First-principles data

Calculations on chalcopyrite MgSiAs2 (nonmagnetic calculation) with r2SCAN+rVV10 yield a formation energy of -0.41 eV per atom.
Calculations on tetragonal Sc5ZrCu4 [P4mm, no. 99] with r²SCAN yield a formation energy of -0.18 eV per atom.
Calculations on orthorhombic Th2BeB10 [Pbam, no. 55] with r²SCAN yield a formation energy of -0.59 eV per atom.
Calculations on tetragonal Mn3Ni9Ga4 [P4/mmm, no. 123] with r²SCAN yield a formation energy of -0.35 eV per atom.
With r2SCAN+U, we obtain for orthorhombic BaMn2O4 [Pbcm, no. 57] a formation energy of -2.33 eV per atom.
With r2SCAN+rVV10, we obtain for CuSbS [Pnma] a formation energy of -0.19 eV per atom.
With r2SCAN+U, we obtain for MgGaVO4 [Imma] a formation energy of -2.56 eV per atom.
With r²SCAN, we obtain for hexagonal FeRh3 [P6_3/mmc, no. 194] a formation energy of -0.10 eV per atom.
Calculations on CrOs3 [P63/mmc] with r²SCAN yield a formation energy of 0.06 eV per atom.
Calculations on tetragonal SrFeC [P4/nmm, no. 129] with r2SCAN+rVV10 yield a formation energy of 0.06 eV per atom.
Calculations on orthorhombic ZnSiN2 with r²SCAN yield a formation energy of -0.97 eV per atom.
Calculations on tetragonal AgZn2GaS4 [I-4, no. 82] with r2SCAN+rVV10 yield a formation energy of -0.78 eV per atom.
Calculations on ThFe2Co3 [Cmmm] with r²SCAN yield a formation energy of -0.05 eV per atom.
With OFR2, we obtain for MnAl2Si [P63/mmc] a formation energy of -0.27 eV per atom.
With r²SCAN, we obtain for hexagonal Y3FeAl3Si2 [P-62m, no. 189] a formation energy of -0.65 eV per atom.
With r²SCAN, we obtain for orthorhombic ZrBe [Cmcm, no. 63] a formation energy of -0.09 eV per atom.
Calculations on Zr2Mn3Ni [R-3m] with r²SCAN yield a formation energy of -0.25 eV per atom.
Calculations on orthorhombic Gd3ReO7 [Cmcm, no. 63] with r²SCAN yield a formation energy of -3.12 eV per atom.
With r²SCAN, we obtain for monoclinic BiInSeS2 [P2_1/m, no. 11] a formation energy of -0.56 eV per atom.
Calculations on Ca3N2 [P-3m1] with r²SCAN yield a formation energy of -0.87 eV per atom. In the lab, Ca3N2 (Ia-3) shows a formation enthalpy of -436.4 kJ/mol, or -0.9046 eV/atom (298 K).
With r²SCAN, we obtain for tetragonal ScTi2Al5 [I4/mmm, no. 139] a formation energy of -0.46 eV per atom.
With HSE06, we obtain for rhombohedral Ni4TiGeO8 [R3m, no. 160] a formation energy of -1.86 eV per atom.
Calculations on famatinite Cu3SbS4 with r²SCAN yield a formation energy of -0.31 eV per atom. As measured, it has a formation enthalpy of -248 kJ/mol, or -0.321 eV/atom (powder, 298 K, EMF).
Calculations on trigonal CaZn2N2 [P-3m1, no. 164] with r2SCANh yield a formation energy of -0.55 eV per atom.
With r2SCAN+rVV10, we obtain for cubic GeAs4Se8 [F-43m, no. 216] a formation energy of -0.13 eV per atom.
Calculations on monoclinic Mn2FeTaO6 [Pc, no. 7] with r²SCAN yield a formation energy of -2.27 eV per atom.
With r²SCAN, we obtain for rhombohedral Ni3(O2)4 [R-3, no. 148] a formation energy of -0.56 eV per atom.
With r²SCAN, we obtain for monoclinic FeCoB2 [P2_1/m, no. 11] a formation energy of -0.24 eV per atom.
Calculations on monoclinic K3Cr11S18 [C2/m, no. 12] with r²SCAN yield a formation energy of -1.17 eV per atom.
Calculations on monoclinic Sb2O5 [C2/c, no. 15] with r2SCAN+rVV10 yield a formation energy of -1.49 eV per atom. Experiment gives Sb2O5 (C2/c) a formation enthalpy of -971.9 kJ/mol (298 K, Barin thermochemical tables).
Calculations on Ag2Al2Te3S [C2] with r²SCAN yield a formation energy of -0.53 eV per atom.
Calculations on BaSrSiS4 [P21/m] with r2SCAN+rVV10 yield a formation energy of -1.89 eV per atom.